{"formula": "Ba3Ti2SnO9", "sg": "#65", "case": "under an applied pressure of 10 GPa", "xc": "r2SCAN meta-GGA", "a-axis length [angstrom]": 5.617, "unit cell dimension b [angstrom]": 16.85, "cell length c [angstrom]": 3.983, "D_calc [g/cc]": 6.787, "mean nearest-neighbour distance [angstrom]": 2.122}
{"formula": "MgO", "case": "+1% [111] uniaxial strain", "xc": "GGA-PBEsol", "a-axis length [angstrom]": 4.220, "D_calc [g/cc]": 3.563, "mean nearest-neighbour distance [angstrom]": 2.110, "shortest Mg–neighbor distance in the first coordination shell [angstrom]": 2.110, "largest Mg–ligand distance in the first coordination shell [angstrom]": 2.110, "⟨ε_⊥⟩ [%]": -0.144, "observed": "unstrained MgO (Fm-3m): a = 4.21 Å (powder, X-ray diffraction); unstrained MgO (periclase, Fm-3m): density = 3.6 g/cm³ (specific gravity)"}
{"formula": "Sr2AlTaO6", "sg": "#123", "case": "(001) in-plane biaxial strain of +1%", "xc": "GGA-PBEsol", "a-axis length [angstrom]": 3.963, "cell length c [angstrom]": 7.747, "D_calc [g/cc]": 6.539, "mean nearest-neighbour distance [angstrom]": 2.083, "shortest Ta–neighbor distance in the first coordination shell [angstrom]": 1.952, "largest Ta–ligand distance in the first coordination shell [angstrom]": 1.982}
{"formula": "SnSi6Ge7", "sg": "#160", "case": "+1% [0001] uniaxial strain", "xc": "GGA-PBEsol", "a-axis length [angstrom]": 3.960, "cell length c [angstrom]": 69.00, "D_calc [g/cc]": 4.231, "mean nearest-neighbour distance [angstrom]": 2.421, "shortest Ge–neighbor distance in the first coordination shell [angstrom]": 2.389, "largest Ge–ligand distance in the first coordination shell [angstrom]": 2.650}
{"formula": "C5Si7", "sg": "#156", "case": "under an applied pressure of 4.5 GPa", "xc": "GGA-PBEsol", "remark": "doubtful: the k-mesh, or the interpolation on it, may be too coarse", "a-axis length [angstrom]": 3.085, "cell length c [angstrom]": 16.57, "D_calc [g/cc]": 3.120, "mean nearest-neighbour distance [angstrom]": 1.839, "shortest Si–neighbor distance in the first coordination shell [angstrom]": 1.872, "largest Si–ligand distance in the first coordination shell [angstrom]": 1.904}
{"formula": "FeBiSbTe4", "case": "2D sheet", "xc": "GGA-PBE", "a-axis length [angstrom]": 4.245, "mean nearest-neighbour distance [angstrom]": 2.938, "vertical height h between the lowest and highest atoms [angstrom]": 10.68}
{"formula": "ScFe4Al4Sn4", "sg": "#42", "xc": "GGA-PBE", "a-axis length [angstrom]": 5.274, "unit cell dimension b [angstrom]": 12.90, "cell length c [angstrom]": 12.90}
{"formula": "Mo3Ru5", "sg": "#25", "case": "(001) in-plane biaxial strain of +1.5%", "xc": "r2SCAN meta-GGA", "a-axis length [angstrom]": 2.807, "unit cell dimension b [angstrom]": 8.885, "cell length c [angstrom]": 4.675, "D_calc [g/cc]": 11.30, "mean nearest-neighbour distance [angstrom]": 2.703, "shortest Mo–neighbor distance in the first coordination shell [angstrom]": 2.694}
{"formula": "NaLaHf2O6", "sg": "#121", "case": "(110) in-plane biaxial strain of +1%", "xc": "r2SCAN meta-GGA", "a-axis length [angstrom]": 5.666, "cell length c [angstrom]": 8.322, "D_calc [g/cc]": 7.643, "mean nearest-neighbour distance [angstrom]": 2.166, "shortest O–neighbor distance in the first coordination shell [angstrom]": 2.058, "largest O–ligand distance in the first coordination shell [angstrom]": 2.084}
{"formula": "Si3CGe2", "sg": "#156", "case": "(0001) in-plane biaxial strain of -1.5%", "xc": "GGA-PBEsol", "a-axis length [angstrom]": 3.588, "cell length c [angstrom]": 9.176, "D_calc [g/cc]": 3.921, "mean nearest-neighbour distance [angstrom]": 2.140, "shortest Ge–neighbor distance in the first coordination shell [angstrom]": 2.296, "largest Ge–ligand distance in the first coordination shell [angstrom]": 2.386}
{"formula": "ordered Al0.5Ga0.5P0.5As0.5", "sg": "#26", "case": "under an applied pressure of 2 GPa", "xc": "GGA-PBEsol", "a-axis length [angstrom]": 3.890, "unit cell dimension b [angstrom]": 6.734, "cell length c [angstrom]": 6.409, "D_calc [g/cc]": 4.008, "mean nearest-neighbour distance [angstrom]": 2.368, "shortest As–neighbor distance in the first coordination shell [angstrom]": 2.420}
{"formula": "ordered SnS0.5Se1.5", "sg": "#164", "case": "(0001) in-plane biaxial strain of -1.5%", "xc": "PBE+D3(BJ)", "a-axis length [angstrom]": 3.741, "cell length c [angstrom]": 24.17, "D_calc [g/cc]": 5.739, "mean nearest-neighbour distance [angstrom]": 2.671, "shortest S–neighbor distance in the first coordination shell [angstrom]": 2.609, "largest S–ligand distance in the first coordination shell [angstrom]": 2.609}
{"formula": "ordered Al1.5Ga0.5O3", "sg": "#8", "case": "(010) in-plane biaxial strain of -3%", "xc": "GGA-PBEsol", "a-axis length [angstrom]": 11.60, "unit cell dimension b [angstrom]": 3.012, "cell length c [angstrom]": 5.508, "D_calc [g/cc]": 4.385, "mean nearest-neighbour distance [angstrom]": 1.774, "shortest Ga–neighbor distance in the first coordination shell [angstrom]": 1.904}
{"formula": "ZnNi2O4", "sg": "Fd-3m", "case": "spins ferromagnetic", "xc": "GGA-PBEsol", "a-axis length [angstrom]": 8.159, "D_calc [g/cc]": 6.036, "mean nearest-neighbour distance [angstrom]": 1.939}
{"formula": "RbAgO", "sg": "#139", "xc": "r2SCAN meta-GGA", "a-axis length [angstrom]": 10.05, "cell length c [angstrom]": 5.802, "D_calc [g/cc]": 4.748, "mean nearest-neighbour distance [angstrom]": 2.310, "shortest O–neighbor distance in the first coordination shell [angstrom]": 2.052, "largest O–ligand distance in the first coordination shell [angstrom]": 2.052, "observed": "a = 10.025, c = 5.67 Å"}
{"formula": "anatase HfO2", "sg": "I41/amd", "xc": "GGA-PBEsol", "a-axis length [angstrom]": 3.998, "cell length c [angstrom]": 10.51, "D_calc [g/cc]": 8.323, "mean nearest-neighbour distance [angstrom]": 2.061, "observed": "HfO2 (phase not stated): density = 10.2 g/cm³"}